DFT results

formula; space group; case; functional; result; expt.
NaSbSe2; R-3m, rhombohedral; -; DFT (r2SCAN); theoretical E_gap 0.93 eV; NaSbSe2 (Fm-3m): band gap = 1.3 eV (298 K, approximate)
AgPt2O5; C2/c, monoclinic; -; DFT (r2SCAN); "site magnetic moment (max.) 0.29 μB; spontaneous magnetization 0.00 T; abs(P(E_F)) 0.0 %; E(lowest non-FM order) − E(FM) -11 meV per magnetic atom"; -
GdCr2GaGe; I4mm; -; DFT (r2SCAN); "site magnetic moment (max.) 7.11 μB; spontaneous magnetization 0.90 T; abs(P(E_F)) 4 %; E(lowest non-FM order) − E(FM) -220 meV per magnetic atom"; -
NaIrO3; Fd-3m, cubic; -; DFT-PBE; cell volume per atom 13.0 A^3/atom; -
MnZn3; P4/mmm, tetragonal; -; DFT-PBE; cell volume per atom 13.9 A^3/atom; MnZn3 (Pm-3m): volume = 14.38 Å³/atom (diffraction)
Rb2NaOsO6; Imm2, orthorhombic; -; DFT (r2SCAN); cell volume per atom 15.4 A^3/atom; -
AlSeCl7; P3, trigonal; -; hybrid DFT (HSE06); theoretical E_gap 3.43 eV; -
FeCl2; P42/nmc; -; r²SCAN+U+rVV10; ΔH_f -1.13 eV per atom; FeCl2 (trigonal, R-3m): formation enthalpy = -342 kJ/mol, or -1.18 eV/atom
Cs2BaBr4; P-4, tetragonal; -; r²SCAN+rVV10; ΔH_f -2.25 eV per atom; -
delafossite AgTaN2; R-3m; -; HSEsol; theoretical E_gap 1.71 eV; -
SrSn2As2; R-3m, rhombohedral; -; DFT-PBE; "density ρ 5.49 g cm⁻³; energy relative to competing phases -45 meV per atom; crystal binding energy relative to isolated atoms 3.33 eV per atom; density of states at the Fermi level 0.034 per eV per atom"; -
RaNiMn2O6; Cm, monoclinic; transition: Curie; r²SCAN fit to orders; Weiss temperature θ from a fit to spin-configuration energies -96 K; -
SbAsTeS; P21/m, monoclinic; -; r²SCAN+rVV10; net magnetic moment μ 0.00 μ_B/atom; -
Li3VO4; I-42m, tetragonal; -; r²SCANh; "theoretical minimum direct band gap 5.53 eV; density ρ 2.71 g cm⁻³"; Li3VO4 (Pmn21): optical gap = 3.87 eV (single crystal, UV-visible transmission edge)
NaCd2GaTe4; I-4m2, tetragonal; -; HSEsol; "density ρ 5.28 g cm⁻³; energy relative to competing phases 159 meV per atom"; -
HeMn2F6; C2, monoclinic; -; r²SCAN+U; net magnetic moment μ 0.89 μ_B/atom; -
RbFeCl4; I-42m; -; r²SCAN+rVV10; "site magnetic moment (max.) 3.79 μB; spontaneous magnetization 0.30 T; E(lowest non-FM order) − E(FM) 1 meV per magnetic atom"; -
GdIr5B3; Pm; -; DFT (r2SCAN); "density ρ 16.26 g cm⁻³; energy relative to competing phases 99 meV per atom; crystal binding energy relative to isolated atoms 6.92 eV per atom; density of states at the Fermi level 0.34 per eV per atom"; -
Sr2Lu4Hg3O11; R-3m, rhombohedral; -; DFT (r2SCAN); ΔH_f -2.67 eV per atom; -
calcite-type AlBO3; R-3c; -; DD-RSH-CAM; theoretical excess of the smallest direct bandgap over the fundamental bandgap at the DD-RSH-CAM level 0.08 eV; -
ThFeNi2Pt2; Amm2, orthorhombic; -; DFT (r2SCAN); net magnetic moment μ 0.60 μ_B/atom; -
YZnSi; P-6m2, hexagonal; -; DFT (r2SCAN); cell volume per atom 19.6 A^3/atom; -
Pt3B2; R-3c, rhombohedral; -; DFT (r2SCAN); "shear elastic modulus 82 GPa; elastic modulus (E) 223 GPa"; -
Mn2TiRuO6; R3, rhombohedral; -; r²SCAN+U; cell volume per atom 10.7 A^3/atom; -
Eu2SiO4; C2/m, monoclinic; -; DFT (r2SCAN); net magnetic moment μ 2.00 μ_B/atom; Eu2SiO4 (orthorhombic, Pnma): saturation moment per atom = 1.71 μB (powder, 0 K)
Ru2TiSb; I4/mmm, tetragonal; -; DFT-PBE; "site magnetic moment (max.) 0.40 μB; spontaneous magnetization 0.17 T; abs(P(E_F)) 77 %; E(lowest non-FM order) − E(FM) 2 meV per magnetic atom"; -
D023 ZrAl3; I4/mmm, tetragonal; -; DFT-PBE; net magnetic moment μ 0.00 μ_B/atom; -
K4LiIO6; C2/m, monoclinic; -; DFT (r2SCAN); ΔH_f -1.41 eV per atom; -
AgNO2; Imm2, orthorhombic; -; hybrid DFT (HSE06); ΔH_f -0.11 eV per atom; formation enthalpy = -10.77 kcal/mol, or -0.1168 eV/atom (298 K)
BaB2O3F2; Pnc2, orthorhombic; -; DFT (r2SCAN); bulk modulus B 100 GPa; -
LuOCl; R-3m, rhombohedral; -; DD-r²SCANH with spin-orbit coupling; DD-r2SCANH minimum direct gap minus fundamental gap 0.28 eV; -
ReFe2Be20; Fd-3m, cubic; -; DFT (r2SCAN); bulk modulus B 154 GPa; -